Calculated properties

Calculations on Ti3Ir2NiAl3 (P-62m) (+4.5% isotropic strain within the (0001) plane) with BEEF-vdW yield a density of states within about 0.2 eV of the Fermi level of 0.699 states/eV per atom, an energy relative to the unstrained cell of 52.81 meV/atom and a mean in-plane stress, positive in tension of 11.73 GPa.

Calculations on Ti6ZrMoC4 (R3m) with PBEsol yield a density of 5.457 g/cm³, a mean distance to the nearest neighbour of 2.101 Å, a lattice constant a of 6.095 Å, a lattice constant c of 14.82 Å and a mean distance from the Zr site to its 3 nearest neighbours of 2.224 Å.

Calculations on Ca2FeCo3Si4 (C222) with rVV10 yield a density of states within about 0.4 eV of the Fermi level of 0.602 states/eV per atom and an energy of mixing from CaFe2Si2 and CaCo2Si2 in the I4/mmm structure of -6.558 meV/atom.

With PET-OMAD-S (machine-learned potential), we obtain for C15b Laves phase MgCu4Sn a lowest optical phonon at the zone centre (negative if imaginary) of 69.65 cm⁻¹.

With AM05, we obtain for MnFeZnAl3 (I4/mmm) (remark: doubtful: it includes the strain energy of another functional's geometry) an energy of formation of -0.2 eV per atom.

Calculations on Ga3BP4 (P-4m2) with r2SCAN yield a mean electron mass of 0.35 electron masses.

With SevenNet-l3i5 (machine-learned potential), we obtain for vacancy-ordered double perovskite Cs2RuBr6 (remark: without LO-TO splitting) a top optical phonon of 228 cm⁻¹.

With r2SCAN, we obtain for K2PtS2 (Cmc2_1) a volume of 25 Å³ per atom. Measurements on K2PtS2 (Immm) find a volume of 23.82 Å³/atom (diffraction).

With r2SCAN, we obtain for MgCdZnS3 (R3m) (under uniaxial strain of -1% in the [11-20] direction) a lowest optical phonon at the zone centre (negative if imaginary) of 44.32 cm⁻¹, a mean electronic relative permittivity of 4.819 and a long-wavelength refractive index (mean over directions) of 2.195.

With vdW-DF-cx, we obtain for Sb3Al2AsN2P2 (Cm) a volume of 21 Å³ per atom.

With HSE06+BSE, we obtain for rocksalt SrO (under biaxial strain of +2.4% in the (110) plane, other dimensions fixed) a binding energy of the lowest direct exciton of 0.461 eV and a refractive index at 589 nm with excitons of 2.085. In experiments on unstrained SrO (Fm-3m), the refractive index is 1.871 (at 589 nm).

With PBEsol, we obtain for SnGeHgO2Cl2 (Cm) a density of 5.827 g/cm³ and a β of the conventional cell of 128.1 °.